{"formula": "CsCl-type rhodium aluminide", "xc": "DFT (PBEsol)", "shear modulus G [GPa]": 112, "elastic modulus [GPa]": 285}
{"formula": "triclinic C29H4", "sg": "P-1", "xc": "r2SCAN+rVV10", "formation energy per atom [eV/atom]": -0.01}
{"formula": "monoclinic barium metatantalate", "sg": "C2/m", "xc": "r2SCANh", "magnetic moment per atom [μB/atom]": 0.00}
{"formula": "Si13F42", "sg": "Pm", "xc": "r2SCAN with independent particles and HSE06's gap, where absorption reaches 1 per μm", "absorption onset (α = 1 μm⁻¹) [eV]": 3.14}
{"formula": "trigonal WB2S4", "sg": "P3m1", "case": "(0001) surface plane", "xc": "r2SCAN+rVV10", "surface energy σ [J/m²]": 0.18}
{"formula": "LiCuCr4Te8", "sg": "F-43m", "xc": "r2SCAN meta-GGA", "formation energy per atom [eV/atom]": -0.49}
{"formula": "monoclinic InCdAgS3", "sg": "Cm", "xc": "Boltzmann equation in r2SCAN+rVV10", "wave-like tunneling fraction of the lattice thermal conductivity at 300 K from the Boltzmann transport equation with r2SCAN [%]": 9.00, "κL anisotropy (max/min) at 300 K from the r²SCAN phonon BTE": 1.75, "minimum over directions of the lattice thermal conductivity κl at 300 K from r2SCAN Boltzmann transport [W/(m·K)]": 0.86, "average phonon linewidth-to-frequency ratio at 300 K from the Boltzmann transport equation with r2SCAN [%]": 3.70, "BTE-calculated mean phonon thermal conductivity κph at 300 K using the r²SCAN functional [W/(m·K)]": 1.10}
{"formula": "tetragonal W2IrBa4LiO12", "sg": "P4/mmm", "xc": "r2SCAN+U", "cell volume per atom [Å³/atom]": 13.3}
{"formula": "orthorhombic Pd3CaO6", "sg": "Cmmm", "case": "temperature: 300", "xc": "r2SCAN meta-GGA", "c-axis κ_lat at 300 K from first-principles Boltzmann transport (r²SCAN) [W/(m·K)]": 47.03, "r2SCAN gain in phonon thermal conductivity at 300 K with all elements monoisotopic [%]": 4.9}
{"formula": "monoclinic MoNb3Ti2C6", "sg": "C2/m", "xc": "isotropic Eliashberg theory in r2SCAN", "r2SCAN-based critical temperature within the isotropic Migdal–Eliashberg formalism [K]": 14.9}
{"formula": "hexagonal Mo3KTe3", "sg": "P63/m", "xc": "r2SCAN meta-GGA", "magnetic moment per atom [μB/atom]": 0.00}
{"formula": "LaCrO3", "sg": "Pnma", "experimental value": "optical gap 3.4 eV (orthorhombic, optical measurement)", "xc": "r2SCAN meta-GGA", "calculated Eg [eV]": 2.46}
{"formula": "trigonal MgAg2Te2", "sg": "P-3m1", "xc": "HSE06 hybrid DFT", "minimum direct CB1–CB2 splitting near the CBM (HSE06, up to 5 eV) [eV]": 1.85, "larger of the electron and hole density-of-states effective masses (HSE06) [m₀]": 1.70}
{"formula": "tetragonal CuWSi", "sg": "P4/nmm", "xc": "a learned potential, on a structure that the potential relaxed and DFT didn't", "MLIP-relaxed volume (no DFT relaxation) [Å³/atom]": 13.10, "MLFF formation energy E_form of the MLFF-optimised structure without DFT re-optimisation [eV/atom]": 0.039, "MLP-predicted formation energy with respect to competing phases for a structure relaxed by the MLP only, without DFT [meV atom⁻¹]": 189}
{"formula": "MgCdI4", "sg": "I-4", "case": "temperature: 300", "xc": "self-consistent phonons (a learned potential corrected by r2SCAN+rVV10, on DFT's structure as the potential relaxed it when warm)", "static ω_min in the supercell (SCPH, r2SCAN-corrected ML potential, T = 300 K) [cm-1]": 16, "static ω of the softest cell-doubling phonon (T = 300 K, SCPH, r²SCAN-corrected ML potential) [cm-1]": 22, "static frequency of the lowest Γ-point optical phonon at 300 K from SCPH with an r2SCAN-corrected potential [cm-1]": 38, "static frequency of the lowest zone-center optical phonon, if polar, at 300 K (SCPH, r2SCAN-corrected potential) [cm-1]": 38, "degree of anharmonicity at 300 K (SCPH, machine-learned potential corrected to r2SCAN+rVV10)": 0.30, "vibrational free energy F_vib at T = 300 K (SCPH, r²SCAN-corrected ML potential) [meV atom⁻¹]": -76.4}
{"formula": "Tl2CuCdScTe4", "sg": "Cm", "xc": "HSE06 hybrid DFT", "calculated Eg [eV]": 1.60}
{"formula": "orthorhombic SnBaRb2Te4", "sg": "P21212", "case": "temperature: 300", "xc": "r2SCAN+rVV10", "c-axis κ_lat at 300 K from first-principles Boltzmann transport (r²SCAN) [W/(m·K)]": 0.33}
{"formula": "BaHfF6", "sg": "R-3", "case": "(10-10) surface", "xc": "r2SCAN meta-GGA", "surface energy σ [J/m²]": 0.35}
{"formula": "orthorhombic magnesium silicon nitride", "sg": "Pna21", "xc": "r2SCAN meta-GGA", "highest piezoelectric coupling k² for thickness-longitudinal vibration [%]": 0.0, "maximum longitudinal piezoelectric coefficient d33 [pC/N]": 0.3, "piezoelectric coefficient e33 along the direction of its maximum [C/m²]": 0.07, "max. clamped-film piezoelectric constant e31,f [C/m²]": 0.10, "piezoelectric voltage coefficient g33 along the direction of its maximum [mV m/N]": 3.0, "maximum piezoelectric energy-harvesting FOM (e31,f)²/(ε_0ε_r) [GPa]": 0.1}
{"formula": "cubic silver bismuth selenide", "sg": "Fd-3m", "experimental value": "AgBiSe2 (P-3m1): band gap 0.6 eV (at an unstated temperature)", "xc": "HSE06 hybrid DFT", "calculated Eg [eV]": 1.04}
{"formula": "tetragonal Cd4MgSe5", "sg": "I-4", "xc": "strained cells' stresses (r2SCAN+rVV10)", "P-wave modulus (AMSET input) [GPa]": 73}
{"formula": "cubic actinium phosphide", "sg": "Fm-3m", "case": "temperature: 600, bands: hse06, carriers: electrons, doping: 19", "xc": "phonons at Γ and the response to a field (r2SCAN+rVV10)", "static relative permittivity supplied to AMSET": 45.5, "effective polar phonon energy [meV]": 32}
{"formula": "orthorhombic Zn7Pd6", "sg": "Immm", "xc": "r2SCAN meta-GGA", "cell volume per atom [Å³/atom]": 13.9}
{"formula": "tetragonal SnBeAg2S4", "sg": "I-4", "xc": "HSE06 hybrid DFT", "calculated smallest direct gap [eV]": 2.08}
{"formula": "monoclinic SnGa3ZnN5", "sg": "P21", "xc": "r2SCAN meta-GGA", "magnetic moment per atom [μB/atom]": 0.00}
{"formula": "MnVO3", "sg": "Cc", "xc": "r2SCAN+U", "cell volume per atom [Å³/atom]": 10.4}
{"formula": "tetragonal GaZnPt2", "sg": "P4/mmm", "xc": "optB86b-vdW", "formation energy per atom [eV/atom]": -0.55}
{"formula": "monoclinic bismuth sulfide", "sg": "P21/m", "xc": "r2SCAN+D4", "magnetic moment per atom [μB/atom]": 0.00}
{"formula": "cubic GaBeB", "sg": "F-43m", "case": "temperature: 300, mass of: Be, mass: 1.0", "xc": "Boltzmann equation in the hybrid HSE06, with Be's mass set to 1", "κC/(κP + κC) at T = 300 K (phonon BTE, HSE06, mass substitution on one element) [%]": 1.00, "four-phonon scattering fraction for heat-carrying phonons at 300 K (BTE, HSE06, one element's mass changed) [%]": 11.0, "Λ50% of κL accumulation (300 K, BTE, HSE06, one element's mass changed) [nm]": 130.0, "a-axis lattice thermal conductivity at 300 K (BTE, HSE06, atomic mass of one element modified) [W/(m·K)]": 56.43, "b-axis lattice thermal conductivity κ_lat at 300 K with mass substitution on one element (HSE06, phonon BTE) [W/(m·K)]": 56.43, "c-axis lattice thermal conductivity κl at T = 300 K from Boltzmann transport with the HSE06 hybrid functional and a modified mass for one element [W/(m·K)]": 56.43}
{"formula": "orthorhombic ReTaHf4Te4", "sg": "Cmmm", "case": "(010) surface plane", "xc": "r2SCAN+rVV10", "surface energy σ [J/m²]": 0.25}
{"formula": "orthorhombic Ba4K3Sb3O", "sg": "Cmcm", "xc": "r2SCAN meta-GGA", "calculated Eg [eV]": 0.62}
{"formula": "monoclinic IrCdSr2O6", "sg": "P21/c", "xc": "r2SCAN meta-GGA", "bulk modulus [GPa]": 133}